First-principles data

We ran r²SCAN on YMnNi4 [F-43m] and found that its heat of formation is -0.3 eV atom⁻¹.
When AgNbO3 [C2/m] is calculated with r²SCAN, the mean atomic volume is 15 Å3/atom. Experimentally, AgNbO3 (Pbcm) has a volume of 12.15 Å³/atom (292 K, diffraction).
We ran r²SCAN+U on Cu2ZnO3 [I-4m2] and found that its modulus of rigidity (G) is 26 GPa and its modulus of elasticity is 74 GPa.
When AgAlTi2O6 [Pnma] is calculated with r²SCAN, the heat of formation is -2.8 eV atom⁻¹.